First-principles data

1. face-centered cubic Pb: revPBE+D3 longitudinal sound velocity 2.37 km s⁻¹, transverse sound velocity 1.10 km s⁻¹, TD 117 K; vs observed: longitudinal speed of sound = 2.25 km/s, transverse speed of sound = 0.7 km/s (isotropic), Debye temperature = 88 K (approximate value)
2. SmRh2 (Fd-3m): HSEsol mean atomic volume 17.3 Å^3/atom; vs observed: volume = 17.61 Å³/atom (diffraction)
3. rock-salt NaCl (Fm-3m): GGA-PBEsol (remark: of the electrons alone, at long wavelengths) index of refraction (n) 1.60, linear birefringence 0.000; vs observed: refractive index = 1.544 (halite, cubic, at 589 nm)
4. EuB6 (Pm-3m, no. 221): r²SCAN, Reuss's bound at 300 K K0 152 GPa; vs observed: bulk modulus = 139 GPa (powder, 295 K, synchrotron X-ray diffraction to 30 GPa in neon)
5. 2H-SnS2: revPBE+D3 (remark: the highest of several in any direction) longitudinal optical phonon frequency at the Γ point 352 cm-1
6. Cs2AgBiCl6 double perovskite: r²SCANh aggregate shear modulus 10.4 GPa, effective isotropic Young modulus Y 27.8 GPa, orientation-averaged Poisson's ratio 0.334, elastic stiffness coefficient c11 45.9 GPa, elastic stiffness coefficient c12 19.0 GPa, elastic stiffness coefficient c13 19.0 GPa; vs observed: C11 = 42.8 GPa (single crystal, 293 K, Brillouin light scattering), C12 = 21.2 GPa (single crystal, 293 K, Brillouin light scattering)
7. chalcopyrite CuGaSe2: PBE0 mean atomic volume 22.1 Å^3/atom; vs observed: volume = 21.76 Å³/atom (293 K, diffraction)
8. hexagonal ZnS: r²SCAN-L ΔEf -0.93 eV per atom; vs observed: ZnS (F-43m): formation enthalpy = -206 kJ/mol, or -1.07 eV/atom (298 K, thermochemical tables)
9. ScCl3 (R-3, no. 148): vdW-DF2 ΔEf -2.42 eV per atom; vs observed: formation enthalpy = -922 kJ/mol (298 K)
10. Ba2CoWO6 (Fm-3m): revPBE+D3 spin moment per Co atom 2.51 μ_B; vs observed: ordered moment = 2 μB (cubic double perovskite, rock-salt ordered, powder, for Co, 2 K, neutron diffraction)
11. bowieite (Rh2S3): BEEF-vdW mean atomic volume 16.2 Å^3/atom; vs observed: volume = 15.54 Å³/atom (diffraction)
12. wurtzite BeO: r²SCANh (remark: without LO-TO splitting) highest Γ-point phonon frequency 906 cm-1; vs observed: highest zone-centre phonon = 1097 cm⁻¹ (bromellite, Raman)